PrB6 (Pm-3m): calculated and measured properties

### Thermal expansion at 300 K
| source | value | notes |
|---|---|---|
| PBEsol, fully quasi-harmonic | 6.8 10⁻⁶/K | calculated |
| PBEsol, quasi-harmonic to first order | 6.5 10⁻⁶/K | calculated |
| lab | 7.5 10⁻⁶/K | CaB6 type |

### Lattice constant a
| source | value | notes |
|---|---|---|
| revPBE+D3 | 4.108 Å | calculated |
| HSE06+D3 | 4.095 Å | calculated |
| HSEsol | 4.114 Å | calculated |
| r²SCAN+D3 | 4.127 Å | calculated |
| optB88-vdW | 4.144 Å | calculated |
| optB86b-vdW | 4.139 Å | calculated |
| revPBE | 4.167 Å | calculated |
| HSE | 4.131 Å | calculated |
| LAK | 4.156 Å | calculated |
| r²SCAN | 4.14 Å | calculated |
| PBE0 | 4.13 Å | calculated |
| GGA-PBE | 4.144 Å | calculated |
| GGA-PBEsol | 4.12 Å | calculated |
| LDA | 4.089 Å | calculated |
| lab | 4.13 Å | cubic, X-ray diffraction |
| lab | 4.135 Å | CaB6 type, single crystal, X-ray diffraction |
| lab | 4.12 Å | D2_1 (CaB6 type) |
| lab | 4.121 Å | CaB6 type |

### Volume
| source | value | notes |
|---|---|---|
| r²SCAN | 10.14 Å³/atom | calculated |
| MS2 | 10 Å³/atom | calculated |
| HSE06+D3 | 9.81 Å³/atom | calculated |
| AM05 | 9.98 Å³/atom | calculated |
| revPBE+D3 | 9.91 Å³/atom | calculated |
| GGA-PBEsol | 9.99 Å³/atom | calculated |
| HSE | 10.07 Å³/atom | calculated |
| optB86b-vdW | 10.13 Å³/atom | calculated |
| LDA | 9.77 Å³/atom | calculated |
| SCAN | 10.06 Å³/atom | calculated |
| PBE0 | 10.06 Å³/atom | calculated |
| GGA-PBE | 10.18 Å³/atom | calculated |
| HSEsol | 9.95 Å³/atom | calculated |
| RPBE | 10.38 Å³/atom | calculated |
| lab | 10.00 Å³/atom | diffraction |

### Density
| source | value | notes |
|---|---|---|
| GGA-PBE | 4.79 g/cm³ | calculated |
| GGA-PBEsol | 4.954 g/cm³ | calculated |
| r²SCAN | 4.81 g/cm³ | calculated |
| lab | 4.84 g/cm³ | cubic, theoretical density |

### C11
| source | value | notes |
|---|---|---|
| r²SCAN | 483 GPa | calculated |
| MACE-MPA-0 (machine-learned potential) | 402.3 GPa | calculated |
| lab | 471 GPa | single crystal, 200 K, ultrasonic |

### C44
| source | value | notes |
|---|---|---|
| MACE-MPA-0 (machine-learned potential) | 60.83 GPa | calculated |
| r²SCAN | 81.4 GPa | calculated |
| lab | 67 GPa | single crystal, 200 K, ultrasonic |

### Debye temperature
| source | value | notes |
|---|---|---|
| r²SCAN | 774 K | calculated |
| MACE-MPA-0 (machine-learned potential) | 663.4 K | calculated |
| lab | 780 K | diffraction, x-ray |